First-principles data

Crystal	Space group	System	Method	Remark	Result	experiment
monoclinic C2 Sr1	C2/m	-	PET-MAD-S 1.6+D3(BJ) (machine-learned potential)	without LO-TO splitting	highest-frequency Γ mode without LO–TO splitting 1924 1/cm	C2 Sr1 (I4/mmm): highest zone-centre phonon 1852 cm⁻¹ (Raman)
orthorhombic ordered GaP0.5Sb0.5	Pmc2_1	lattice fixed to that of Al2PSb	r²SCAN0	-	calculated band gap 1.68 eV	-
BeZn3Se4	R3m	-	r²SCAN	-	calculated band gap 2.29 eV	-
tetragonal Cd2 Si1 Te4	I-42m	-	GAM	-	compression modulus 21 GPa	-
hexagonal B1 Pt3	P6_322	-	SCAN	-	DOS within ~0.2 eV of E_F 0.350 states/eV per atom	-
tetragonal Al5 N6 Sc1	P-4m2	-1.6% (110) biaxial strain	PET-MAD-S 1.6 (machine-learned potential)	-	E_strain 4.664 meV per atom; avg. in-plane stress (+ = tension) -4.411 GPa	-
delafossite CuAlO2	R-3m	+1.6% uniaxial strain along [11-20]	LDA	-	calculated band gap 1.95 eV	-
shcherbinaite (V2O5)	-	+1.5% (100) biaxial strain	LDA	doubtful: it relaxed to a cell whose proportions differ from the given one's by over 8%	cell volume per atom 11.9 A^3/atom	unstrained V2O5 (Pmmn): volume 12.91 Å³/atom (diffraction)